α-cristobalite SiO2 (P43212): theory against experiment

### Density
| source | value | notes |
|---|---|---|
| LDA | 2.359 g/cm³ | calculated |
| PBEsol | 2.247 g/cm³ | calculated |
| PBE | 2.165 g/cm³ | calculated |
| measured | 2.26 g/cm³ | cristobalite, X-ray density, phase in fly ash sintered at 1200 C, X-ray diffraction |
| measured | 2.3 g/cm³ | cristobalite, listed as specific gravity |

### C12
| source | value | notes |
|---|---|---|
| PET-OMAD-S (machine-learned potential) | 2.48 GPa | calculated |
| PBEsol | 3.11 GPa | calculated |
| measured | 3.8 GPa | Brillouin scattering |

### Thermal expansion at 300 K
| source | value | notes |
|---|---|---|
| PBEsol | 28.29 10⁻⁶/K | calculated |
| measured | 12.5 10⁻⁶/K | α-cristobalite, 293 to 373 K |

### Highest zone-center phonon (calculated without LO-TO splitting)
| source | value | notes |
|---|---|---|
| PBE | 1173 cm⁻¹ | calculated |
| LDA | 1188 cm⁻¹ | calculated |
| PBEsol | 1184 cm⁻¹ | calculated |
| PET-OMAD-S (machine-learned potential) | 1166 cm⁻¹ | calculated |
| measured | 1196 cm⁻¹ | powder, infrared spectroscopy |

### Lattice constant a
| source | value | notes |
|---|---|---|
| LDA | 4.957 Å | calculated |
| PBE | 5.075 Å | calculated |
| PBEsol | 5.031 Å | calculated |
| measured | 4.973 Å | low cristobalite, from used silica brick, X-ray diffraction |
| measured | 4.97 Å | α-cristobalite, 298 K |
| measured | 4.978 Å | single crystal, single-crystal X-ray diffraction |

### Volume
| source | value | notes |
|---|---|---|
| PBEsol | 14.92 Å³/atom | calculated |
| r²SCAN | 14.34 Å³/atom | calculated |
| BKS (force field) | 13.18 Å³/atom | calculated |
| Tersoff (force field) | 15.31 Å³/atom | calculated |
| PBE+D3 | 13.28 Å³/atom | calculated |
| LDA | 14.1 Å³/atom | calculated |
| rigid-ion Morse (force field) | 13.28 Å³/atom | calculated |
| PBE | 15.18 Å³/atom | calculated |
| SevenNet-l3i5 (machine-learned potential) | 15.41 Å³/atom | calculated |
| Vashishta (force field) | 13.55 Å³/atom | calculated |
| PET-OMat-S (machine-learned potential) | 15.26 Å³/atom | calculated |
| MACE-MPA-0 (machine-learned potential) | 15.51 Å³/atom | calculated |
| PET-OMAD-S (machine-learned potential) | 14.85 Å³/atom | calculated |
| PET-MAD-S 1.6 (machine-learned potential) | 14.37 Å³/atom | calculated |
| measured | 14.35 Å³/atom | diffraction |
| measured | 14.36 Å³/atom | 301 K, diffraction |
| measured | 14.27 Å³/atom | 296 K, diffraction |
| measured | 14.27 Å³/atom | diffraction |